{"compound": "CoC2N2S2", "space_group": "C2/m", "system": "under an applied pressure of 1.5 GPa", "method": "rVV10", "remark": "doubtful", "lowest zone-center optical phonon frequency (negative if imaginary) [1/cm]": 80.38}
{"compound": "CdBe3Se3Te", "space_group": "R3m", "method": "r2SCAN", "CBM effective mass [m₀]": 0.29}
{"compound": "Zn3Ir", "space_group": "I4/mmm", "system": "using the Zn3Al cell parameters", "method": "PBEsol", "electron-phonon resistivity at 300 K [μΩ·cm]": 22.6}
{"compound": "wurtzite CdS", "space_group": "P63mc", "system": "+1% uniaxial strain along [11-20]", "method": "Stillinger-Weber (force field)", "V/N [Å3/atom]": 25.0, "measured": "unstrained CdS (P63mc): volume 25.12 Å³/atom (diffraction)"}